Calculated properties

Calculations on a (4-1-32) slab of V3Mn3Mg7O13 (R3) with r2SCAN yield a surface energy of 1.07 J/m².
Calculations on ZnKAs (P-6m2) with r2SCAN+rVV10 yield a volume of 25.9 Å³ per atom. Measurements on ZnKAs (P63/mmc) find a volume of 26.43 Å³/atom (diffraction).
With r2SCAN+U, we obtain for Rh8Fe3CoO16 (Cm) a volume of 11.2 Å³ per atom.
With r2SCAN+rVV10, we obtain for the (130) surface of TlGeTe2 (Pbam) a surface energy of 0.27 J/m².
Calculations on Nb2TaLiNa2O6 (R3m) (temperature: 300) with Boltzmann equation in r2SCAN yield a mean lattice thermal conductivity at 300 K by the Boltzmann equation in r2SCAN of 19.31 W/(m K), a lattice thermal conductivity in r2SCAN at 300 K in the worst direction of 2.24 W/(m K), a ratio of the lattice thermal conductivity in r2SCAN at 300 K in the best direction to that in the worst of 12.4, a mean width of the phonons, as a share of their frequency, in r2SCAN at 300 K of 1.6 % and a share of the lattice thermal conductivity that is tunnelling between modes at 300 K by the Boltzmann equation in r2SCAN of 1.50 %.
Calculations on W3V (Fm-3m) with r2SCAN yield a density of 16.44 g/cm³, an energy above competing phases of -2 meV/atom, a cohesive energy of 7.24 eV/atom and a states at Fermi level of 0.39 per eV per atom.
Calculations on PdF2-type NiF2 with r2SCAN+U yield a volume of 10.1 Å³ per atom. In experiments on NiF2 (P42/mnm), the volume is 11.11 Å³/atom (diffraction).
With r2SCAN, we obtain for a (1 0 1) slab of Bi3S4Cl (P2_1/m) (remark: perhaps lowered by a distortion) a surface energy of 0.12 J/m².
Calculations on columbite-type V2MgO6 with r2SCAN+U yield a volume of 10.1 Å³ per atom. In the lab, V2MgO6 (C2/m) shows a volume of 11.28 Å³/atom (diffraction).
With r2SCAN, we obtain for V4CP3 (P-3m1) a volume of 12.5 Å³ per atom.
Calculations on Th4Sm2LaN7 (P1) with r2SCAN yield a contrast of the reflectance between polarisations at 633 nm of 5 points and a redness a* less yellowness b* of 59.
With HSE06, we obtain for Sn2Zn3P4Te (Cmc2_1) a calculated band gap of 0.84 eV.
With r2SCAN, we obtain for Pt6YLu (Fm-3m) a formation energy of -1.08 eV per atom.
With r2SCAN, we obtain for In2TiSe5 (C2/m) a volume of 26.2 Å³ per atom.
With r2SCAN+rVV10, we obtain for the (13-1) surface of patronite VS4 (C2/c) a surface energy of 0.18 J/m².
Calculations on FeBaN2 (C2/c) with r2SCAN yield a density of 5.62 g/cm³, an energy above competing phases of 43 meV/atom and a cohesive energy of 4.61 eV/atom.